Calculated properties

tetragonal TlS (I4/mcm) by DFT (r2SCAN) -> formation energy per atom -0.3 eV per atom; vs measured: formation enthalpy = -52.72 kJ/mol (298 K)
rock-salt ZrN (Fm3̄m) by DFT-PBE -> G (polycrystalline average) 148 GPa, isotropic modulus of elasticity E 371 GPa, orientation-averaged Poisson's ratio 0.253, c11 530 GPa, c12 111 GPa, c13 111 GPa; vs measured: shear modulus = 160 GPa, Young's modulus = 340 GPa (sound velocity), Poisson's ratio = 0.26, C11 = 471 GPa (295 K, neutron scattering), C12 = 88 GPa (295 K, neutron scattering)
spinel Ag₂MoO₄, on the r2SCAN structure by mTASK -> calculated energy gap 3.3 eV; vs measured: optical gap = 3.38 eV (the highest of five samples, the lowest being 3.30 eV, at an unstated temperature, by diffuse reflectance, on a powder)
chalcopyrite CuAlS₂ by OFR2 -> c33 123 GPa, c44 49.2 GPa, c66 49.0 GPa
CeRu4P12 (Im-3) by rev-vdW-DF2 -> Ce spin moment 0.00 μ_B
Ba5Ta4O15 (P-3m1) by DFT (r2SCAN) -> formation energy per atom -3.3 eV per atom
cubic BAs, on the r2SCAN+D4 structure by DFT (r2SCAN) -> electronic dielectric constant 9.28
CsMnBr₃ (P6₃/mmc) by revPBE+D3 (remark: D3 may have made this false) -> volume per atom 33 Å³ per atom; vs measured: volume = 32.76 Å³/atom (diffraction)
hcp Hf (P63/mmc) by r2SCAN+rVV10 -> c33 208 GPa, c44 61.4 GPa, c66 61.0 GPa; vs measured: C33 = 196.9 GPa (single crystal, 300 K), C44 = 55.7 GPa (single crystal, 300 K), C66 = 57.2 GPa (hcp, single crystal, 73 K, contains 4.1 mass% Zr)
cubic SrTiO₃ by r2SCAN+D3 -> G (polycrystalline average) 126 GPa, isotropic modulus of elasticity E 310 GPa, orientation-averaged Poisson's ratio 0.234, c11 364 GPa, c12 109 GPa, c13 109 GPa; vs measured: shear modulus = 116.8 GPa, Young's modulus = 267 GPa, Poisson's ratio = 0.236, C11 = 316 GPa (cubic, single crystal, 298 K, adiabatic), C12 = 104 GPa (cubic perovskite, resonant ultrasound spectroscopy)
rock-salt PbS by vdW-DF2 -> c33 107 GPa, c44 19.1 GPa, c66 19.1 GPa; vs measured: C44 = 24.8 GPa (galena, single crystal, 298 K)
Bi2Ga4O9 (Pbam) by BLYP -> volume per atom 14 Å³ per atom; vs measured: volume = 11.97 Å³/atom (293 K, diffraction)